* AlCuIrRu (space group P4mm, no. 99): SevenNet-l3i5 (machine-learned potential) (remark: without LO-TO splitting) top optical phonon 331 cm-1
* 2H-WSe2, uniaxial strain ε = -3.6% along [0001]: MACE-MPA-0+D3(BJ) (machine-learned potential) (remark: without LO-TO splitting) top optical phonon 294 cm-1; vs observed: unstrained WSe2 (P63/mmc): highest zone-centre phonon = 310 cm⁻¹ (resonant Raman scattering)
* PtSb2 (space group P-3m1, no. 164): PBE+D3(BJ) (remark: without LO-TO splitting) top optical phonon 153 cm-1; vs observed: PtSb2 (Pa-3): highest zone-centre phonon = 202 cm⁻¹ (single crystal, 295 K, far-infrared reflectivity)
* In2PAs (space group P-4m2): DFT-PBEsol (remark: without LO-TO splitting) top optical phonon 295 cm-1
* GeTe, 2D sheet: DFT-r2SCAN (remark: without LO-TO splitting) top optical phonon 195 cm-1
* tetragonal SrC2, uniaxial strain ε = +3% along [110]: DFT-PBE (remark: without LO-TO splitting) top optical phonon 1861 cm-1; vs observed: unstrained SrC2 (I4/mmm): highest zone-centre phonon = 1847 cm⁻¹ (powder, Raman)
* cassiterite (SnO2), shear strain of +2.25% between the [100] and [001] directions: r²SCAN+D3(BJ)-ATM (remark: without LO-TO splitting) top optical phonon 770 cm-1; vs observed: unstrained SnO2 (rutile, P42/mnm): highest zone-centre phonon = 779.5 cm⁻¹ (powder, 80 K, Raman spectroscopy)
* HInO2 (space group Pmn21, no. 31), -3.6% biaxial strain parallel to (001): DFT-PBE (remark: without LO-TO splitting) top optical phonon 2084 cm-1
* GeSi3 (space group P3m1, no. 156): DFT-PBEsol (remark: without LO-TO splitting) top optical phonon 490 cm-1; vs observed: Si0.75Ge0.25 (diamond-type random alloy, Fd-3m): highest zone-centre phonon = 502 cm⁻¹ (film, 300 K, Raman scattering)
* MgBi2SnO6 (space group R3): MACE-MPA-0 (machine-learned potential) (remark: without LO-TO splitting) top optical phonon 582 cm-1
* TiMo (space group Cmmm), -2.4% uniaxial strain along [010]: DFT-PBE (remark: without LO-TO splitting) top optical phonon 231 cm-1
* WSTe, 2D sheet, strained -1% along both in-plane axes: PET-MAD-S 1.6+D3(BJ) (machine-learned potential) (remark: without LO-TO splitting) top optical phonon 386 cm-1